* CaPb2PSb in P3m1: PET-MAD-S 1.6 (machine-learned potential) (remark: without LO-TO splitting) highest phonon wavenumber at q = 0 (without LO–TO splitting) 240 cm^-1
* LaAsP2 in C2/m, (010) biaxial strain, ε = +1.5%: r2SCAN V/N 22 Å³ per atom
* B4N3Sb in Amm2: vdW-DF-cx D(E) averaged from about 0.4 eV below to about 0.4 eV above E_F 0.108 states/eV per atom
* AsTe in F-43m: PET-OMAD-S (machine-learned potential) E_form 0.6 eV per atom
* Mn6InGaN2 in P4/mmm, -3% biaxial strain in the (001) plane: PBEsol cell parameter a 3.658 Å, lattice parameter c 7.811 Å, density ρ 8.612 g/cm³, mean nearest-neighbor separation 2.007 Å, minimum first-shell distance around Mn 1.834 Å, maximum first-shell Mn–neighbour separation r_max 1.971 Å
* MnS in P63/mmc: PBE V/N 16 Å³ per atom [observed: MnS (F-43m): volume = 21.95 Å³/atom (diffraction)]
* InP, -3% strain along [110], no Poisson relaxation: PET-OMat-S (machine-learned potential) (remark: without LO-TO splitting) highest phonon wavenumber at q = 0 (without LO–TO splitting) 297 cm^-1 [observed: unstrained InP (zinc blende (B3), F-43m): highest zone-centre phonon = 306.9 cm⁻¹ (confocal micro-Raman)]
* BaCo2As2 in I4/mmm: MACE-MPA-0 (machine-learned potential) V/N 20 Å³ per atom
* SnSiO4 in I41/a: PBE cell parameter a 4.710 Å, lattice parameter c 10.97 Å, density ρ 5.755 g/cm³, mean nearest-neighbor separation 1.742 Å
* HfGeO4 in P21212: PBEsol V/N 11 Å³ per atom [observed: HfGeO4 (I41/a): volume = 10.34 Å³/atom (diffraction)]
* Fe3Co in Cmmm, uniaxially strained by +1.6% along [100]: MEAM (force field) V/N 12 Å³ per atom
* B2 NiGa in Pm-3m: revTPSS V/N 12 Å³ per atom [observed: volume = 12.09 Å³/atom (diffraction)]
* TiMoCo6 in P-6m2, -1.2% biaxial strain in the (0001) plane: MACE-MPA-0 (machine-learned potential) strain-induced change in total energy 4.346 meV atom⁻¹, average in-plane stress (tensile positive) -5.045 GPa
* ordered MoSe0.25Te1.75 in Pm, -2.4% equibiaxial strain in (001), other strain components zero: SCAN (remark: doubtful) conduction-band effective mass 0.42 mₑ
* IrPt7 in Cmmm: PBEsol cell parameter a 5.531 Å, b-axis length 11.04 Å, lattice parameter c 3.906 Å, density ρ 21.69 g/cm³, mean nearest-neighbor separation 2.740 Å, minimum first-shell distance around Pt 2.733 Å
* In3ScO6 in R-3, ordered R-3 structure with 50% unlike-atom pairs: SCAN theoretical bandgap 2.7 eV
* K2PtI6 in Fm-3m: TPSS (remark: doubtful) orientationally averaged effective hole mass (harmonic average) 0.878 mₑ
* Ga5AlP5As in Cm, -1% biaxial strain in the (001) plane: GFN1-xTB (tight binding) strain-induced change in total energy 1.587 meV atom⁻¹, average in-plane stress (tensile positive) -1.089 GPa
* In6GaAlN8 in P3m1, (0001) biaxial strain, ε = +1.5%: MACE-MPA-0 (machine-learned potential) strain-induced change in total energy 5.152 meV atom⁻¹, average in-plane stress (tensile positive) 3.645 GPa
* HfTiO4 in P21/m, +1.2% uniaxial strain along [010]: PBEsol cell parameter a 5.604 Å, b-axis length 3.379 Å, lattice parameter c 7.159 Å, density ρ 7.585 g/cm³, mean nearest-neighbor separation 1.966 Å, minimum first-shell distance around Hf 2.029 Å [observed: unstrained HfTiO4 (Pbcn): density = 7.21 g/cm³]
* Pd3AuCuSn in P3m1: PBE theoretical bandgap 0.0 eV
* LuPdGa2 in Cmmm: PBE density ρ 9.100 g/cm³, mean nearest-neighbor separation 2.641 Å, cell parameter a 4.159 Å, b-axis length 18.86 Å, lattice parameter c 3.916 Å, avg. NN distance at the Lu site (14 neighbors) 3.218 Å
* Sn3Bi2 in Pn-3m: PBE V/N 39 Å³ per atom
* MoSTe in R3m, (0001) biaxial strain, ε = +2.4%: PBE+D3(BJ) strain-induced change in total energy 14.47 meV atom⁻¹, average in-plane stress (tensile positive) 4.575 GPa